Calculated properties

With hybrid DFT (HSE06), we obtain for Tl7Sm6GaSe14 (space group R-3, no. 148) (remark: 4f levels left out) a calculated band gap with spin-orbit coupling of 0.76 eV. Calculations on BaNiC2(100) (space group Amm2, no. 38) (spin polarisation off) with DFT (r2SCAN) yield a work function of 1.9 eV. Calculations on BaHgO2 (space group R-3m) (gap: HSE06) with the Bethe-Salpeter equation (on r2SCAN's bands) yield a binding energy of the lowest singlet exciton by the Bethe-Salpeter equation of 1.095 eV, a separation of the lowest singlet from the first that isn't dark of 160 meV and a height of the lowest singlet exciton above the lowest triplet of 431.5 meV. Calculations on LaPt2Ge (space group Cmcm, no. 63) with DFT (r2SCAN) yield a density of 12.06 g/cm³, an energy above competing phases of 11 meV/atom, a cohesive energy of 5.88 eV/atom and a states at Fermi level of 0.62 per eV per atom. Calculations on Pd9P(010) (space group Cm, no. 8) with DFT (r2SCAN) yield a surface energy of 1.5 J/m². Calculations on CaLa2Pt2 (space group Pmmn) with r2SCAN+rVV10 yield a density of 8.23 g/cm³, an energy above competing phases of 23 meV/atom, a cohesive energy of 5.56 eV/atom and a states at Fermi level of 0.88 per eV per atom. With HSE06, with the vacuum from r2SCAN+rVV10, we obtain for the (0001) surface of BiI3 (space group P-31m) an ionisation energy by HSE06 of 6.60 eV and an electron affinity by HSE06 of 3.84 eV. Measurements on BiI3 (R-3) find an ionisation energy of 6.3 eV (film, ultraviolet photoelectron spectroscopy). With HSE06 defect energies with mass action, we obtain for MoS2, doped with 10^18.35 cm⁻³ As, grown at 1000 °C with anion share 1 a log10 of the holes per cm³ of 17.43 and a supersaturation of 0.796 eV. Calculations on PuAl4 (space group I4/mmm, no. 139) with DFT (r2SCAN) yield a formation energy of -0.3 eV per atom. As measured, PuAl4 (Imma) has a formation enthalpy of -34.4 kcal/mol, or -0.298 eV/atom (298 K). Calculations on the (130) surface of AgCuS (space group Cmcm) with the study of adsorption in HSE06 (starting from r2SCAN's structures) yield an adsorption energy of H by HSE06 of 1.13 eV. Calculations on WO2I2 (space group Imm2) with DFT (r2SCAN) yield a calculated least direct gap of 0.43 eV. Calculations on SiC: 4H-SiC with 3 C and 1 H added, and 1 Si removed, in charge state +1, structure fa0c0e with PBEsol yield an energy from the start of -0.45 eV.